Calculated properties

With DSH, we obtain for Be substituting for O (3-fold site) in Pb3O4 in Pbam (1 in 16) a computed largest energy gap near the Fermi level of 0.956 eV and a computed electronic gap between occupied and empty levels of 0.956 eV. In experiments on undoped Pb3O4 (red lead, P42/mbc), the band gap is 2.25 eV. With SG4, we obtain for the (100) surface plane of tetragonal intermetallic HfTi₂Ga₂ in P4/mbm (7.2 Å film) (remark: doubtful: it includes the strain energy of another functional's geometry) a specific surface energy of 2.31 J m-2. Calculations on the (010) surface plane of orthorhombic SrCa₂Te₃ (strontium calcium telluride) in Immm (16.1 Å film) with DFT (r2SCAN) yield a specific surface energy of 0.33 J m-2. With MS1, we obtain for the (010) surface plane of monoclinic Zn₂Mg₂Se₃Te in Cm (8.3 Å film) a VBM depth below vacuum of 6.02 eV. Calculations on the point defect Re_{Ta} in β-trilithium tantalate in C2/c (1 in 4) with DFT-LDA yield a computed largest energy gap near the Fermi level of 2.745 eV and a computed electronic gap between occupied and empty levels of 0.022 eV. In the lab, undoped Li3TaO4 (C2/c) shows a smallest direct gap of 4.85 eV (diffuse reflectance). With DFT (PBEsol), we obtain for cubic NaSr₄Ta₃O₁₂ (sodium strontium tantalum oxide) in Im-3m (remark: doubtful) a hole effective mass (harmonic mean over directions) of 2.578 m0. Calculations on the (10-10) surface plane of hexagonal intermetallic Hf₂V₃Fe in P6₃/mmc (13.3 Å film) with DFT (r2SCAN) yield an electron work function of 3.60 eV. With TASK, we obtain for the (110) surface plane of cubic KHgTlTe (potassium mercury thallium telluride) in F-43m (11.3 Å film) (remark: doubtful: the cells may differ in a second way, such as a distortion that only some of them made, so their differences needn't come from the stated change) a computed minimum direct band gap of 2.259 eV. Calculations on monoclinic diindium trisulfide in P2₁/m with HISS yield a computed minimum direct band gap of 2.716 eV. Experimentally, In2S3 (β, tetragonal, spinel type, I41/amd) has a smallest direct gap of 2.03 eV. With PBEsol+DMFT, we obtain for hexagonal intermetallic ScNi₇ in P-6m2 a largest screened d-shell local moment in the paramagnetic phase of 0.228 μ_B and a largest instantaneous d-shell magnetic moment of 1.039 μ_B. Calculations on Sr2Sn in Pnma with DFT (PBEsol) (remark: doubtful: the gap is so narrow that the bands may be crossed or inverted) yield a computed bandgap of 0.08 eV. Calculations on the point defect Te_{S} (site 2 of 4) in monoclinic Zn₇MgS₄Se₄ in Cm (1 in 8) with DFT (r2SCAN) yield a cell parameter a of 14.67 angstrom, a lattice parameter b of 3.966 angstrom, a c-axis length of 13.71 angstrom, a mean distance between the dopant and its 4 nearest neighbours of 2.590 angstrom and a relative change in volume per atom of 2.470 %.